Simulation summary

crystal; symmetry; case; method; remark; result; experiment
Al₄As₃Sb; Amm2; -; PBE; doubtful; static εr 12.5; -
GeO₄Sn; P2/c; N_O (next to 1 Ge and 2 Sn), 1-in-16 replacement; PBEsol; -; ΔE_sub 4.40 eV; -
O₈SiSn₃; P2; -; PBEsol; -; compression modulus 209 GPa; -
monoclinic HfO₂; P2₁/c; neutral Liᵢ, simulation box of 24 atoms; PBE; -; largest displacement magnitude among host-lattice atoms 0.207 angstrom; -
PbSe₅Sn₄ (1 1 0) surface; I4/mmm; 9.0 Å thick; PBEsol; -; IP 4.08 eV; -
Pb₂SSe; P4mm; -; PBEsol; doubtful: the gap is so narrow that the bands may be crossed or inverted; computed E_gap 0.07 eV; PbS0.5Se0.5 (alloy, Fm-3m): band gap = 0.33 eV (300 K)
anatase-type O₂Zr (1 1 0) surface; -; 4.2 Å thick; PBE; -; IP 5.16 eV; -
cubic double perovskite Ba₂NbO₆Y (1 1 0) surface; -; 12.0 Å thick; r2SCAN; -; "mean nearest-neighbour (NN) spacing 2.156 angstrom; film thickness measured between the outermost atomic centers 11.35 angstrom; minimum distance between any two atoms 1.833 angstrom"; -
PdPt₂; P-3m1; neutral Pd_Pt, simulation box of 27 atoms; PBE; doubtful; average DOS within approximately ±0.4 eV of the Fermi level 1.575 states/eV per atom; -
Sn2PtS2Se4; Cm; Cl substituting for S (next to 2 Pt and 1 Sn), 1 in 6; PBE+D3(BJ); -; ΔE_sub 0.18 eV; -
CHfN₃Zr₃; Amm2; Bi_Hf, 1-in-4 replacement; PBEsol; -; "lattice parameter a 3.256 angstrom; lattice parameter b 6.516 angstrom; lattice constant c 9.219 angstrom; mean dopant–neighbour distance over the 6 closest atoms 2.408 angstrom; ΔV/V (per-atom volumes) 2.409 %"; -
CNb₂; -; (10-10) film, thickness ≈ 8 Å, Ta substituted for the outermost Nb; PBE; -; WF 3.68 eV; -
bcc K (1 1 0) surface; -; 14.9 Å thick; PET-MAD-S 1.6 (machine-learned potential); -; surface energy per unit area 0.11 J/m^2; K (bcc, Im-3m): mean surface energy = 0.149 J/m²
O₆Pb₂TiZr; I4mm; N_O (next to 1 Zr), 1-in-18 replacement; r2SCAN; -; "total spin moment ms of the cell 1.001 Bohr magnetons; maximum site-projected spin moment 0.577 Bohr magnetons"; -
TiNb; I41/amd; (110) surface, 9.1 Å film; PBE; -; WF 3.94 eV; -
W2MoGeSi5; Cm; -; PBE; -; average DOS within approximately ±0.2 eV of the Fermi level 0.099 states/eV per atom; -
half-Heusler TaFeSb; F-43m; -; LAK; doubtful: it includes the strain energy of another functional's geometry; formation energy 0.05 eV/atom; -
HfTiO4; Pc; (010) surface, 4.7 Å film; PBEsol; -; surface energy per unit area 1.02 J/m^2; -
TiCrBr6; -; sheet; HSE06; -; maximum site-projected spin moment 3.115 Bohr magnetons; -
hcp Ni; P63/mmc; (10-10) surface, 10.6 Å film; PBEsol; -; computed E_gap 0.00 eV; bulk Ni (Fm-3m): band gap = 0 eV (a metal, no gap)
Al₂GaN₄Sc; Pm; neutral v_N (next to 3 Al and 1 Ga), simulation box of 32 atoms; PBEsol; -; "mean outward relaxation of the nearest neighbours around the defect 0.030 angstrom; largest displacement magnitude among host-lattice atoms 0.200 angstrom"; -
C₅Ta₈; R-3m; neutral v_Ta (4-fold site), simulation box of 26 atoms; r2SCAN; -; "mean outward relaxation of the nearest neighbours around the defect -0.001 angstrom; largest displacement magnitude among host-lattice atoms 0.094 angstrom"; -
rock-salt TiC; Fm-3m; P substituting for C, 1 in 16; PBEsol; -; average DOS within approximately ±0.4 eV of the Fermi level 0.188 states/eV per atom; -
CdHfO₃; R3c; -; HSE06@PBE; -; computed E_gap 4.02 eV; -
SSe₃W₂; C2/m; sheet, 1-layer; HSE06@PBE; doubtful; IP 5.26 eV; -
CsZnBr3; P63/mmc; -; PBEsol; -; computed E_gap 3.23 eV; -
AlGaIn₂O₈Zn₂; C2/m; -; MACE-MPA-0+D3(BJ) (machine-learned potential); -; "vt (polycrystal) 3.422 km/s; elastic-constant Debye temperature TD 504.4 K"; -
HfNTi; Cmmm; neutral v_N (next to 2 Hf and 4 Ti), supercell size: 24 atoms, reference: pure elements; PBEsol; -; formation enthalpy 4.54 eV; -
PtTe; R-3m; sheet, 1-layer; PBE+D3(BJ); -; WF 4.59 eV; -
BaO₃Si; P2₁2₁2₁; -; rigid-ion Morse (force field); -; V/N 16.5 Å³/atom; -
CsNC; Amm2; (010) surface, 17.2 Å film; PBEsol; -; computed E_gap 4.11 eV; -
GeSiSn₂; R3m; -; PBE; -; average DOS within approximately ±0.4 eV of the Fermi level 0.205 states/eV per atom; -